According to r²SCAN, a sheet of NbMoS2Se2 (space group C2/m) (2 layers) has a workfunction of 5.96 eV.

In experiments on CuGa0.5Al0.5Te2 (alloy, I-42d), the band gap is 1.45 eV (nanostructure). According to PBE0, a neutral Te vacancy (V_Te) in tetragonal ordered CuGa0.5Al0.5Te2 (space group I-42m) (32-site supercell) has a computed max. energy gap near EF of 1.669 eV and a computed energy separation between the highest filled and lowest empty states of 1.669 eV.

According to PBEsol, a neutral N vacancy (site 2 of 3) in Ti6N5 (space group C2/m) (33-atom cell, N-rich) has an E_f of 3.81 eV.

According to r²SCAN, the (100) surface of Fe3Pt4Ni2 (space group C2/m) (3.9 Å film) has a workfunction of 4.28 eV.

At the PBEsol level, triclinic ordered Zn0.5Cd1.5As2O7 (space group P1) shows a conduction-band effective mass of 0.27 mₑ.

According to r²SCAN, ScZr2P (space group Cmcm) has an E_form of -0.90 eV/atom.

According to EV93, a (100) thin film of In3Zn2 (approximately 11 Å thick, with Ga on the outermost In sites) (remark: doubtful) has a density of states within about 0.2 eV of the Fermi energy of 0.464 states/eV per atom.

At the PBEsol level, C-site Ge (Ge_C) (next to 2 Hf, 1 Mo and 3 Zr) in triclinic MoZr2HfC4 (space group P-1) (sublattice concentration 1/16) shows a density of states within about 0.4 eV of the Fermi energy of 0.347 states/eV per atom.